Pd₂Cu₃ in C2/m was studied in LDA, where its formation energy equals -0.09 eV/atom.
ordered AlAs₀.₈Sb₀.₂ in I4̄m2 was studied in PET-OMAD-S (machine-learned potential), where its formation energy equals -0.35 eV/atom.
La₂Pt₂Hg in Immm was studied in HSE06, where its formation energy equals -1.06 eV/atom.
Sr2LaAl9 in R-3m was studied in PET-OMat-S (machine-learned potential), where its formation energy equals -0.29 eV/atom.
BaMg₂AgAl in I4mm was studied in LDA, where its formation energy equals -0.17 eV/atom.
NiAuTe in F-43m was studied in PBEsol, where its formation energy equals -0.01 eV/atom.
Ti₂CB in P3̄m1 was studied in SCAN, where its formation energy equals -0.71 eV/atom.
Within PET-OMat-S (machine-learned potential), AgCuHgSiS4 in I-4 is found to have a formation energy of -0.36 eV/atom.
KTlH2I4 in I422 was studied in HSE06, where its formation energy equals -0.64 eV/atom.
Within PET-OMAD-S (machine-learned potential), BaCaCu4Si4N2 in Cmmm is found to have a formation energy of -0.52 eV/atom.
CaCuZn in Imma was studied in N12, where its formation energy equals -0.12 eV/atom.
LaRhBN in P4/nmm was studied in r2SCAN, where its formation energy equals -1.25 eV/atom.
Within r2SCAN, Cs2P2S5O in Imm2 is found to have a formation energy of -1.12 eV/atom.
BaSi₂ in P4₃32 was studied in MACE-MPA-0 (machine-learned potential), where its formation energy equals -0.35 eV/atom. When BaSi2 (Pnma) is measured, the formation enthalpy is -140 kJ/mol (powder, Knudsen effusion vapour pressures).
Si₃N in P6₃22 was studied in HSE06, where its formation energy equals 0.94 eV/atom.
Within PBEsol, ZnCuSnSiAs₄ in I4̄ is found to have a formation energy of -0.05 eV/atom.